KNaTiF6 [#149], neutral point defect K_i, periodic cell with 27 atoms / HLE16 / net μ_spin per cell: 1 μB / highest spin moment of any atom: 0.374 μB
Zr5Pb3Sb [#193], point defect Al_Pb, 1-in-12 replacement / HSE06 hybrid DFT / density of electronic states g(E) within roughly 0.4 eV on either side of the Fermi level: 0.390 states/eV per atom
Ta3NbRu4 [P4/mmm] / r2SCAN meta-GGA / unit cell dimension a: 3.044 Å / lattice constant c: 27.34 Å
Nb2CrFe3 [#194] / MACE-MPA-0 (machine-learned potential) (remark: without LO-TO splitting) / ω_max(Γ): 274 cm^-1
K4H3F [#139], (100) surface, 13.7 Å thick film / DFT (PBEsol) / CBM depth below vacuum: 0.70 eV
Co5NiAl6 [P2/m], In substituting for Al (site 3 of 3), 1 in 18 / HSE06 hybrid DFT / density of electronic states g(E) within roughly 0.4 eV on either side of the Fermi level: 0.286 states/eV per atom
Sc2ZnN [#63], (001) surface, 8.8 Å thick film / r2SCAN+D3(BJ) / specific surface energy: 1.76 J m⁻²
Zr4In2N [#141], (001) surface, 13.8 Å thick film / HISS / work function Φ: 4.00 eV
Pd7In3 [C2/m], neutral Pd vacancy (site 2 of 4), 30-atom cell / r2SCAN meta-GGA / average outward movement of the atoms coordinating the defect site: -0.039 Å / largest displacement of a host atom: 0.179 Å
YCu2Ga2 [P4/nmm], (100) surface, 8.1 Å film / r2SCAN+SOC / calculated energy band gap: 0.00 eV
NbS2 [P-6m2] / r2SCAN+D3(BJ) / unit cell dimension a: 3.332 Å / lattice constant c: 24.09 Å / calculated density: 4.502 g cm⁻³ / avg. NN distance r_NN: 2.472 Å / mean interlayer spacing ⟨d⟩: 6.023 Å; vs expt.: NbS2 (P-6m2): a = 3.31 Å (film, 1 layer); NbS2 (phase not stated): density 4.4 g/cm³
Cd2SSe [#141], (110) surface, 7.8 Å thick film / PET-OMat-S (machine-learned potential) / specific surface energy: 0.42 J m⁻²
hexagonal dicobalt phosphide, point defect Au_Co (4-fold site), 1-in-18 replacement / MACE-MPA-0 (machine-learned potential) / substitution energy E_sub: 2.49 eV
Mo3VSeTe7 [P3m1], neutral Mo vacancy (site 2 of 3), 36-atom cell, from the pure elements / PET-OMat-S (machine-learned potential) (remark: doubtful: it includes the strain energy of another functional's geometry) / E_form: 2.90 eV
Ba3YSb3 [#15], point defect Ca_Ba (4-fold site), 1-in-12 replacement / r2SCAN+SOC (remark: doubtful: it includes the strain energy of another functional's geometry) / substitution energy E_sub: 0.42 eV
Mg3ZnO4 [Imm2], (100) surface, 3.5 Å film / r2SCAN meta-GGA / IP: 5.33 eV